First-principles data

r²SCAN gives In6PAs5 [C222, orthorhombic] a computed lowest direct band-gap energy E_dir of 0.231 eV.
In experiments on ZnS (2H, P63mc) at ambient pressure, the band gap is 3.91 eV (2 K, gap at Gamma). HSE06 gives wurtzite ZnS [P63mc] (at 2 GPa) a computed lowest direct band-gap energy E_dir of 3.427 eV.
DD-r2SCANH predicts that Ca2AgO6I [R3, rhombohedral] ([1-100] axis strained uniaxially by +3%) has a computed lowest direct band-gap energy E_dir of 4.136 eV.
DD-RSH-CAM gives RbKS [F-43m, cubic] a computed lowest direct band-gap energy E_dir of 4.782 eV.
TM predicts that Cs3PS3 [R3m, rhombohedral] (uniaxial ε_[1-100] = +1.5%, ε⊥ = 0) has a computed lowest direct band-gap energy E_dir of 2.505 eV.
In the lab, CdSnO3 (Pnma) shows a band gap of 3.0 eV (powder). r2SCANh+SOC gives cadmium metastannate [C2/m, monoclinic] a computed lowest direct band-gap energy E_dir of 2.184 eV.
HSE06 predicts that BaCaSnSb2 [Cmc21] has a computed lowest direct band-gap energy E_dir of 0.955 eV.
HSE06 predicts that InGaSe2 [I4/mcm, tetragonal] (cell parameters taken from InGaTe2) has a computed lowest direct band-gap energy E_dir of 0.847 eV.
When ScNbO4 (monoclinic wolframite-type, P2/c) is measured, the band gap is 4.8 eV (powder, UV-vis diffuse reflectance). HSE06 predicts that scandium niobate [C2/m, monoclinic] has a computed lowest direct band-gap energy E_dir of 5.320 eV.
HISS+SOC gives Cu2TiS3 [C2/m] a computed lowest direct band-gap energy E_dir of 1.723 eV.
As measured, unstrained BiSI (Pnma) has a smallest direct gap of 1.63 eV (room-temperature photoluminescence peak). DD-RSH-CAM gives bismuth sulfoiodide [P21/m, monoclinic] (cell parameters taken from BiSBr) a computed lowest direct band-gap energy E_dir of 2.469 eV.
EV93 predicts that Ga2Se2Te [I41md, tetragonal] (-3% biaxial strain parallel to (110)) has a computed lowest direct band-gap energy E_dir of 2.022 eV.
Measurements on unstrained CdS (P63mc) find a band gap of 2.4 eV (295 K). B3PW91 predicts that wurtzite cadmium sulfide [P63mc, hexagonal] ([0001] axis strained uniaxially by +1%) has a computed lowest direct band-gap energy E_dir of 2.482 eV.
r2SCAN+D3(BJ)-ATM predicts that Rb2NaAsF6 [Fm-3m] has a computed lowest direct band-gap energy E_dir of 5.120 eV.
RS-DDH predicts that SrMgS2O8 [P-3m1, trigonal] has a computed lowest direct band-gap energy E_dir of 9.954 eV.
BEEF-vdW gives strontium carbonate [R3m, rhombohedral] ([0001] axis strained uniaxially by +1.5%) a computed lowest direct band-gap energy E_dir of 4.664 eV.